{"compound": "rutile tin dioxide", "system": "(101)-oriented surface, 10.8 Å slab", "experiment": "SnO2 (P42/mnm): band gap 3.6 eV (n-type)", "method": "HSE06@PBE", "calculated smallest direct gap [eV]": 1.993}
{"compound": "Cd1 Se2 Zn1", "space_group": "No. 160", "system": "(11-20)-oriented surface, 8.4 Å slab", "experiment": "bulk Cd1 Se2 Zn1 (alloy, F-43m): band gap 2.1 eV (experimental value quoted from Adachi's 2009 compilation)", "method": "HSE06@PBE", "calculated smallest direct gap [eV]": 2.349}
{"compound": "zinc metasilicate", "space_group": "No. 12", "system": "(100)-oriented surface, 19.9 Å slab", "method": "GGA-PBE", "calculated smallest direct gap [eV]": 1.475}
{"compound": "Br2 Ge1 I2 Sn1", "space_group": "No. 10", "system": "ultrathin sheet, 1 ML", "method": "r2SCAN+rVV10", "calculated smallest direct gap [eV]": 2.326}
{"compound": "Cs2TeI6", "space_group": "Fm-3m", "system": "(111) surface, 13.4 Å film", "method": "HSE06@PBE", "calculated smallest direct gap [eV]": 2.068}
{"compound": "2H-tungsten disulfide", "space_group": "No. 194", "system": "ultrathin sheet, 2-layer", "experiment": "bulk WS2 (P63/mmc): smallest direct gap 1.97 eV (spectroscopic ellipsometry)", "method": "GGA-PBE", "calculated smallest direct gap [eV]": 1.859}
{"compound": "GeBi2Te4", "space_group": "R-3m", "system": "sheet, 2 layers", "experiment": "bulk GeBi2Te4 (R-3m): band gap 0.23 eV", "method": "LDA", "calculated smallest direct gap [eV]": 0.626}
{"compound": "Ca1 Mg1 O4", "space_group": "No. 14", "system": "(001)-oriented surface, 5.2 Å slab", "method": "HSE06@PBE", "calculated smallest direct gap [eV]": 5.072}
{"compound": "orthorhombic NaO4Cl", "method": "GGA-PBEsol", "calculated smallest direct gap [eV]": 5.927}
{"compound": "Ag1 F2 Li1", "space_group": "No. 31", "system": "(110)-oriented surface, 8.5 Å slab", "method": "HSEsol", "calculated smallest direct gap [eV]": 3.234}
{"compound": "HgZnS2", "space_group": "R3m", "method": "HSE06@PBE", "calculated smallest direct gap [eV]": 1.405}
{"compound": "Ga2 S1 Se1", "space_group": "No. 160", "system": "ultrathin sheet, 2-layer", "method": "HSE06@PBE", "calculated smallest direct gap [eV]": 2.501}
{"compound": "In2 S1 Se1", "space_group": "No. 160", "system": "ultrathin sheet, 2-layer", "method": "r2SCAN+D3(BJ)", "calculated smallest direct gap [eV]": 1.610}
{"compound": "rock salt cesium chloride", "system": "(001)-oriented surface, 6.9 Å slab", "experiment": "bulk CsCl (Pm-3m): band gap 8.3 eV", "method": "GGA-PBEsol", "calculated smallest direct gap [eV]": 4.741}
{"compound": "HZO", "space_group": "No. 7", "method": "PBE0@PBE", "calculated smallest direct gap [eV]": 6.982}
{"compound": "InGaN2", "space_group": "R3m", "system": "(11-20) surface, 6.8 Å film", "experiment": "In0.5Ga0.5N (alloy, wurtzite, P63mc): band gap 1.75 eV (film, 295 K, optical absorption)", "method": "HSE06@PBE", "calculated smallest direct gap [eV]": 1.770}
{"compound": "Pb2 Se3 Sn1", "space_group": "No. 164", "experiment": "Pb2 Se3 Sn1 (alloy, Fm-3m): band gap 0.1 eV (film, doped, 2 K, infrared Landau-level magneto-spectroscopy)", "method": "HSE", "calculated smallest direct gap [eV]": 0.463}
{"compound": "Al1 Ga1 Mg1 O4", "space_group": "No. 160", "system": "(11-20)-oriented surface, 4.8 Å slab", "method": "HSEsol", "calculated smallest direct gap [eV]": 4.297}
{"compound": "Ga3P2As", "space_group": "I-4m2", "system": "(100) surface, 5.8 Å film", "method": "HSE06@PBE", "calculated smallest direct gap [eV]": 1.389}
{"compound": "indium monotelluride", "space_group": "No. 194", "experiment": "InTe (P63/mmc): band gap 2.1 eV (film, 1 layer, scanning tunnelling spectroscopy)", "method": "GLLB-SC", "calculated smallest direct gap [eV]": 0.668}
{"compound": "Mg2 O3 Zn1", "space_group": "No. 12", "method": "HSE06@PBE", "calculated smallest direct gap [eV]": 4.912}
{"compound": "Br1 N1 Sn2", "space_group": "No. 31", "method": "PBE0@PBE", "calculated smallest direct gap [eV]": 1.389}
{"compound": "C2 Hf1 Si1", "space_group": "No. 160", "system": "(11-20)-oriented surface, 8.3 Å slab", "method": "HSE06@PBE", "calculated smallest direct gap [eV]": 1.570}
{"compound": "tantalum pentoxide", "space_group": "No. 65", "system": "(010)-oriented surface, 6.5 Å slab", "experiment": "bulk Ta2O5 (Amm2): band gap 4.0 eV (powder, diffuse reflectance)", "method": "GGA-PBE", "calculated smallest direct gap [eV]": 3.170}